Simulation summary

| compound | space group | case | functional | remark | result | experiment |
|---|---|---|---|---|---|---|
| trigonal CoAl2 | P-3m1 | - | EAM (force field) | doubtful: it relaxed to a cell whose proportions differ from the given one's by over 8% | elastic tensor component C44 41.32 GPa; ν (Hill average) 0.298; aggregate compressional wave velocity V_P 5.960 km/s; speed of sound (shear waves, polycrystal) 3.197 km/s; Θ_D (elastic) 434.6 K | - |
| Sc2AlGaSb4 | P4/mmm | - | PET-MAD-S 1.6 (machine-learned potential) | - | elastic tensor component C44 10.45 GPa | - |
| hexagonal MgIn2GeO6 | P-6m2 | - | MACE-MPA-0 (machine-learned potential) | - | elastic tensor component C44 70.28 GPa | - |
| rhombohedral TaNb3WC5 | R3m | - | PET-MAD-S 1.6 (machine-learned potential) | - | elastic tensor component C44 190.7 GPa; ν (Hill average) 0.286; aggregate compressional wave velocity V_P 6.498 km/s; speed of sound (shear waves, polycrystal) 3.559 km/s; Θ_D (elastic) 529.9 K | - |
| Fe7CoPtNi5 | P4mm | - | PET-OMat-S (machine-learned potential) | - | elastic tensor component C44 128.5 GPa; ν (Hill average) 0.220; aggregate compressional wave velocity V_P 5.097 km/s; speed of sound (shear waves, polycrystal) 3.053 km/s; Θ_D (elastic) 446.2 K | - |
| Cs2CaV4O12 | P4/mmm | - | SevenNet-0 (machine-learned potential) | - | elastic tensor component C44 9.97 GPa; ν (Hill average) 0.346; aggregate compressional wave velocity V_P 4.409 km/s; speed of sound (shear waves, polycrystal) 2.138 km/s; Θ_D (elastic) 270.0 K | - |
| bcc Li | - | - | AM05 | - | elastic tensor component C44 12.97 GPa; ν (Hill average) 0.347 | C44 = 8.8 GPa (298 K, EBSD-coupled nanoindentation), Poisson's ratio = 0.362 (bcc, 298 K, annealed) |
| CsAu3Se2 | P-3m1 | on the lattice of RbAu3Se2 | MACE-MPA-0 (machine-learned potential) | - | elastic tensor component C44 9.99 GPa; ν (Hill average) 0.301; aggregate compressional wave velocity V_P 1.558 km/s; speed of sound (shear waves, polycrystal) 0.832 km/s; Θ_D (elastic) 87.43 K | - |
| Ga7AlSb2As6 | R3 | - | GFN1-xTB (tight binding) | - | elastic tensor component C44 30.60 GPa; ν (Hill average) 0.272; Vickers hardness (empirical model) 4.548 GPa; aggregate compressional wave velocity V_P 4.174 km/s; speed of sound (shear waves, polycrystal) 2.335 km/s; Θ_D (elastic) 273.3 K | - |
| trigonal ordered Sc0.5In0.5N | P-3m1 | - | PET-OMat-S (machine-learned potential) | - | elastic tensor component C44 95.78 GPa | - |
| rhombohedral Na2Ca6BiSbO12 | R-3 | - | SevenNet-l3i5 (machine-learned potential) | - | elastic tensor component C44 49.30 GPa; ν (Hill average) 0.278; aggregate compressional wave velocity V_P 5.552 km/s; speed of sound (shear waves, polycrystal) 3.079 km/s; Θ_D (elastic) 424.4 K | - |
| trigonal Pb4SSe2Te | P3m1 | - | PET-OMAD-S (machine-learned potential) | - | elastic tensor component C44 9.43 GPa; ν (Hill average) 0.371; aggregate compressional wave velocity V_P 2.704 km/s; speed of sound (shear waves, polycrystal) 1.223 km/s; Θ_D (elastic) 124.3 K | - |
| Fe3Co2Ni | P4/mmm | - | MEAM (force field) | - | elastic tensor component C44 140.0 GPa | - |
| rhombohedral Nb2Ge3C5 | R3m | - | PET-OMAD-S (machine-learned potential) | - | elastic tensor component C44 52.35 GPa; ν (Hill average) 0.306; aggregate compressional wave velocity V_P 6.857 km/s; speed of sound (shear waves, polycrystal) 3.627 km/s; Θ_D (elastic) 515.4 K | - |
| tetragonal LiAu6Cd | P4/mmm | - | SevenNet-0 (machine-learned potential) | - | elastic tensor component C44 4.95 GPa | - |
| tetragonal Hf3TiCN3 | I4mm | - | MACE-MPA-0 (machine-learned potential) | - | elastic tensor component C44 163.3 GPa; ν (Hill average) 0.242; aggregate compressional wave velocity V_P 6.717 km/s; speed of sound (shear waves, polycrystal) 3.919 km/s; Θ_D (elastic) 575.9 K | - |
| tetragonal MgLa2SiO6 | P4/mmm | - | SevenNet-l3i5 (machine-learned potential) | - | elastic tensor component C44 96.82 GPa; ν (Hill average) 0.263; aggregate compressional wave velocity V_P 7.056 km/s; speed of sound (shear waves, polycrystal) 4.000 km/s; Θ_D (elastic) 589.7 K | - |
| Co2NiCu | I4/mmm | - | MACE-MPA-0 (machine-learned potential) | - | elastic tensor component C44 127.6 GPa; ν (Hill average) 0.289; aggregate compressional wave velocity V_P 5.946 km/s; speed of sound (shear waves, polycrystal) 3.240 km/s; Θ_D (elastic) 481.2 K | - |
| Hf4NbN5 | I4/mmm | - | PET-OMat-S (machine-learned potential) | - | elastic tensor component C44 89.97 GPa; ν (Hill average) 0.289; aggregate compressional wave velocity V_P 5.861 km/s; speed of sound (shear waves, polycrystal) 3.195 km/s; Θ_D (elastic) 469.4 K | - |
| trigonal BaSrMg4P4 | P-3m1 | - | PET-MAD-S 1.6 (machine-learned potential) | - | elastic tensor component C44 46.69 GPa | - |
| La2GaAlO6 | P4/mmm | - | MACE-MPA-0 (machine-learned potential) | - | elastic tensor component C44 118.4 GPa | - |
| B2 NiGa | Pm-3m | - | r2SCAN | - | elastic tensor component C44 99.13 GPa; ν (Hill average) 0.373 | - |
| tetragonal Sr2ScTaO6 | P4/mmm | - | MACE-MPA-0 (machine-learned potential) | - | elastic tensor component C44 69.89 GPa; ν (Hill average) 0.258; aggregate compressional wave velocity V_P 6.705 km/s; speed of sound (shear waves, polycrystal) 3.830 km/s; Θ_D (elastic) 529.3 K | - |
| tetragonal ordered In0.5Al0.5Sb | P-4m2 | - | PET-OMat-S (machine-learned potential) | - | elastic tensor component C44 29.68 GPa; ν (Hill average) 0.278; Vickers hardness (empirical model) 3.383 GPa; aggregate compressional wave velocity V_P 3.889 km/s; speed of sound (shear waves, polycrystal) 2.156 km/s; Θ_D (elastic) 222.5 K | - |
| hexagonal NbP | P-6m2 | - | MACE-MPA-0 (machine-learned potential) | - | elastic tensor component C44 146.8 GPa | - |
| tetragonal Ca2CdCuS4 | P4/mmm | - | PET-OMAD-S (machine-learned potential) | - | elastic tensor component C44 21.21 GPa; ν (Hill average) 0.293; aggregate compressional wave velocity V_P 5.356 km/s; speed of sound (shear waves, polycrystal) 2.896 km/s; Θ_D (elastic) 355.1 K | - |
| trigonal SiSSe | P3m1 | - | PET-MAD-S 1.6+D3(BJ) (machine-learned potential) | - | elastic tensor component C44 12.01 GPa | - |
| tetragonal ordered GaP0.5As0.5 | P-4m2 | keeping the In2PAs lattice | LDA | doubtful | elastic tensor component C44 38.40 GPa; ν (Hill average) 0.051; aggregate compressional wave velocity V_P 4.273 km/s; speed of sound (shear waves, polycrystal) 2.938 km/s; Θ_D (elastic) 321.9 K | - |
| CaLaFe2O6 | Fm-3m | - | PBE | - | elastic tensor component C44 91.06 GPa; largest local magnetic moment (spin contribution) 2.584 Bohr magnetons; ν (Hill average) 0.278; aggregate compressional wave velocity V_P 6.993 km/s; speed of sound (shear waves, polycrystal) 3.881 km/s; Θ_D (elastic) 576.1 K | - |
| tetragonal Ca4AsBiO | I4mm | - | MACE-MPA-0 (machine-learned potential) | - | elastic tensor component C44 28.85 GPa | - |
| wurtzite GaAs | P6_3mc | - | GFN1-xTB (tight binding) | - | elastic tensor component C44 24.21 GPa; ν (Hill average) 0.273; Vickers hardness (empirical model) 4.498 GPa; aggregate compressional wave velocity V_P 4.372 km/s; speed of sound (shear waves, polycrystal) 2.444 km/s; Θ_D (elastic) 280.5 K | GaAs (F-43m): Poisson's ratio = 0.24, longitudinal speed of sound = 5.24 km/s, transverse speed of sound = 3.35 km/s (300 K); GaAs (cubic, F-43m): Knoop hardness = 750 kgf/mm² (298 K), Debye temperature = 344 K |
| tetragonal Sn2GeSiO8 | I-4 | - | MACE-MPA-0 (machine-learned potential) | - | elastic tensor component C44 27.36 GPa; ν (Hill average) 0.382; aggregate compressional wave velocity V_P 6.432 km/s; speed of sound (shear waves, polycrystal) 2.807 km/s; Θ_D (elastic) 432.3 K | - |